Computed values

Within SG4, In2S2Se [R-3m] (remark: doubtful) is found to have a mean electronic relative permittivity of 9.948 and a long-wavelength refractive index (mean over directions) of 3.154. KInC<sub>2</sub>O<sub>6</sub> [#148] was studied in r2SCAN, where its calculated band gap equals 4.2 eV. SnCd5S2Te4 [Cm] (on the lattice of SnGe5S2Te4) was studied in TASK, where its density of states within about 0.4 eV of the Fermi level equals 0.095 states/eV per atom. Ba<sub>2</sub>FeWO<sub>6</sub> [#225] was studied in LDA, where its density of states within about 0.2 eV of the Fermi level equals 0.251 states/eV per atom, its spin polarisation near the Fermi level equals -100 % and its largest spin moment on one atom equals 3.606 μB. In experiments on Ba2FeWO6 (I4/m), the ordered moment is 3.49 μB (for Fe, 10 K, neutron powder diffraction). Within GFN1-xTB (tight binding), ordered Si<sub>0.5</sub>Sn<sub>0.5</sub> [#186] (-0.5% (0001) biaxial strain) is found to have a lowest optical phonon at the zone centre (negative if imaginary) of 26.13 cm⁻¹. Within MACE-MPA-0 (machine-learned potential), K<sub>2</sub>CaZn<sub>2</sub>Te<sub>4</sub> [#12] is found to have a shear modulus (Hill average) of 9.40 GPa, a Young's modulus (Hill average) of 24.04 GPa, a Poisson's ratio (Hill average) of 0.278, a longitudinal speed of sound in a polycrystal of 2.733 km/s, a transverse speed of sound in a polycrystal of 1.515 km/s and an elastic Debye temperature of 154.8 K. ordered Ba<sub>0.5</sub>Sr<sub>0.5</sub>CuSF [#99] was studied in PBEsol, where its bulk modulus equals 73 GPa. Ti<sub>2</sub>Rh [#139] (+1% (100) biaxial strain) was studied in optB88-vdW, where its density of states within about 0.2 eV of the Fermi level equals 0.501 states/eV per atom, its mean Fermi velocity equals 4.000 10⁵ m/s, its energy relative to the unstrained cell equals 2.775 meV/atom and its mean in-plane stress, positive in tension equals 2.751 GPa. Within rSCAN, Nb<sub>3</sub>Rh [#225] is found to have a volume of 17 Å³ per atom. Measurements on Nb3Rh (Pm-3n) find a volume of 16.73 Å³/atom (diffraction). ordered Zn<sub>0.5</sub>Hg<sub>0.5</sub>S<sub>0.25</sub>Se<sub>0.5</sub>Te<sub>0.25</sub> [#25] was studied in PBEsol, where its shear modulus (Hill average) equals 19.87 GPa, its Young's modulus (Hill average) equals 53.31 GPa, its highest zone-centre vibration of the computed cell equals 251.4 cm⁻¹, its energy of mixing from Hg4SSe2Te and Zn4SSe2Te in the Pmm2 structure equals 18.89 meV/atom, its Poisson's ratio (Hill average) equals 0.341 and its longitudinal speed of sound in a polycrystal equals 3.475 km/s. BaAl<sub>2</sub>Se<sub>2</sub>Te<sub>2</sub> [#66] (-1% [100] uniaxial strain) was studied in r2SCAN, where its longest distance from Ba to its first shell of neighbours equals 3.573 Å and its mean transverse strain equals 0.278 %. Within HSE06, CoNiCu [#99] is found to have a magnetic moment of 0.9 μB per atom. ordered BeZnS<sub>0.5</sub>Te<sub>1.5</sub> [#25] was studied in HSE06, where its calculated band gap equals 2.3 eV. Mg<sub>2</sub>LiInSe<sub>4</sub> [#8] was studied in HSE06, where its calculated smallest direct gap equals 2.272 eV. Within r2SCAN+D3(BJ), AsSeCl [#156] (at 1 gigapascals) is found to have a volume of 23 Å³ per atom. IrCuAl<sub>3</sub> [#107] was studied in PBEsol (remark: without LO-TO splitting), where its highest zone-center phonon equals 367 cm⁻¹. LaNiCuGa [#160] (+3% [1-100] uniaxial strain) was studied in PBEsol (remark: without LO-TO splitting), where its highest zone-center phonon equals 234 cm⁻¹. MgBe<sub>5</sub>S<sub>2</sub>Te<sub>4</sub> [#156] was studied in PBEsol+D3(BJ), where its calculated band gap equals 0.3 eV. ordered Cd<sub>0.5</sub>Zn<sub>0.5</sub>Se<sub>0.5</sub>Te<sub>0.5</sub> [#156] was studied in PET-MAD-S 1.6 (machine-learned potential), where its lowest optical phonon at the zone centre (negative if imaginary) equals 28.55 cm⁻¹. Within PBEsol, Al<sub>2</sub>Se<sub>2</sub>Te [#109] (remark: doubtful) is found to have a hole mass (harmonic mean over directions) of 0.518 m_e. Ag2GaAlO4 [I-4] was studied in GAM (remark: doubtful), where its hole mass (harmonic mean over directions) equals 2.547 m_e. Within PET-MAD-S 1.6+D3(BJ) (machine-learned potential), BeCd<sub>2</sub>Hg<sub>3</sub>Te<sub>6</sub> [#156] (remark: without LO-TO splitting) is found to have a highest zone-center phonon of 468 cm⁻¹. Lu<sub>2</sub>Al<sub>2</sub>GaN<sub>5</sub> [#166] was studied in r2SCAN, where its electron effective mass equals 0.38 electron masses. NiAs-type niobium monosulfide (-1% [1-100] uniaxial strain) was studied in HISS (remark: without LO-TO splitting), where its highest zone-center phonon equals 401 cm⁻¹.